| crystal | symmetry | case | lab value | theory | remark | result |
|---|---|---|---|---|---|---|
| NaMn5Cl12 | C2/m | - | - | r²SCAN+U+rVV10 | - | total magnetic moment per atom 1.33 μB per atom |
| Sc4TiCo5 | P4/mmm | - | - | r²SCAN | - | total magnetic moment per atom 0.17 μB per atom |
| K6Si2OS6 | P21/c | - | - | r²SCAN | - | total magnetic moment per atom 0.00 μB per atom |
| RhZn7 | Fm-3m | - | - | r²SCAN | - | crystallographic density D_x 8.47 g/cc; E_hull (compound itself excluded from the hull) 44 meV/atom; cohesive energy (E_coh) 2.14 eV/atom; density of states at the Fermi energy 0.31 per eV per atom |
| Li2NiO2 | P-3m1 | - | - | r²SCAN+U | - | total magnetic moment per atom 0.00 μB per atom |
| CuCrZrSe4 | P4122 | (001) surface | - | r²SCAN | - | specific surface energy 0.52 J m-2 |
| CrVO4-type FeVO4 | - | - | - | r²SCAN | - | total magnetic moment per atom 0.00 μB per atom |
| KCuZnTe2 | I-4m2 | - | KCuZnTe2 (tetragonal, I4/mmm): density 5.172 g/cm³ (X-ray density) | r²SCANh | - | calculated minimum direct energy gap 1.94 eV; calculated E_g^SOC 1.68 eV; crystallographic density D_x 5.14 g/cc; E_hull (compound itself excluded from the hull) 22 meV/atom |
| Al5Sb3Te3 | Pmm2 | - | - | DD-r²SCANH with spin-orbit coupling | - | calculated band gap 1.69 eV |
| chalcopyrite MgSiP2 | I-42d | - | - | PBEsol-1/2 | - | offset of the smallest direct gap above the band gap calculated with PBEsol-1/2 0.00 eV |
| Li2V6O13 | C2/m | - | volume 11.09 Å³/atom (293 K, diffraction) | r²SCAN | - | atomic volume 11.0 Å³ per atom |
| Y2Ni2Ga7Ge | I4mm | (118) surface, no spin | - | r²SCAN | - | specific surface energy 1.13 J m-2 |
| (311)-oriented CaMo2O4 surface | Fd-3m | - | - | r²SCAN+U | may be polar | specific surface energy 1.52 J m-2 |
| epsilon1-Cu3Ge | Pmmn | - | - | r²SCAN | - | modulus of elasticity in shear 52 GPa; Young's modulus E 139 GPa |
| ordered Ge0.125Si0.875 | P-43m | - | - | r²SCAN | - | bulk modulus B 94 GPa |
| (001)-oriented Ba2OTe surface | P4/nmm | - | - | r²SCAN | - | specific surface energy 0.10 J m-2 |
| MgAl2SiN4 | Pmn21 | - | - | DD-r²SCANH | - | DD-r2SCANH minimum direct gap minus fundamental gap 0.14 eV |
| SrAg3F6 | Cmmm | - | - | r²SCAN | - | calculated band gap 0.39 eV |
| YTa3O9 | P21/m | - | - | HSE | - | calculated band gap 4.93 eV |
| Li4Ni3O3F4 | I4/mmm | - | - | r²SCAN+U | - | highest magnetic moment on any atom 1.66 Bohr magnetons; μ_0M 0.00 T; energy change from FM to the most stable non-FM ordering -95 meV per magnetic atom |
| (110)-oriented LiPrSb surface | P4/nmm | - | - | r²SCAN | - | specific surface energy 0.82 J m-2 |
| ThTe2Br2 | C2/m | - | - | G0W0@r²SCAN (with r²SCAN's spin-orbit coupling added) | - | calculated minimum direct band gap (G0W0+SOC) 1.26 eV; calculated difference between the direct and fundamental band gaps (G0W0+SOC) 0.24 eV |
| (311)-oriented La2AgAuCd surface | Cmmm | - | - | r²SCAN | - | WF 3.07 eV |
| ScHf2N | Cmmm | - | - | r²SCAN | - | modulus of elasticity in shear 59 GPa; Young's modulus E 153 GPa |
| LiAgGaF5 | C2/c | - | - | r²SCAN | - | crystallographic density D_x 4.61 g/cc; E_hull (compound itself excluded from the hull) 7 meV/atom; cohesive energy (E_coh) 4.02 eV/atom |
| (211)-oriented ordered Ta0.5Nb0.5Tc surface | Fm-3m | - | - | r²SCAN | - | specific surface energy 3.24 J m-2 |
| (103)-oriented YCoNi surface | Imma | - | - | r²SCAN | - | specific surface energy 1.59 J m-2 |
| Ti5Nb3 | Pmm2 | - | - | r²SCAN | - | crystallographic density D_x 6.08 g/cc; E_hull (compound itself excluded from the hull) 54 meV/atom; cohesive energy (E_coh) 5.29 eV/atom; density of states at the Fermi energy 1.14 per eV per atom |
| CaMg3O4 | Cmmm | (201) surface | - | r²SCAN | - | specific surface energy 0.84 J m-2 |
| BaAg2Cl6 | Immm | - | - | r²SCAN+rVV10 | - | atomic volume 26.0 Å³ per atom |
| (111)-oriented Th2B2C3 surface | Pnnm | - | - | r²SCAN | - | WF 2.83 eV |
| FePd6Au | P4/mmm | - | - | r²SCAN | - | ΔH_f -0.12 eV/atom |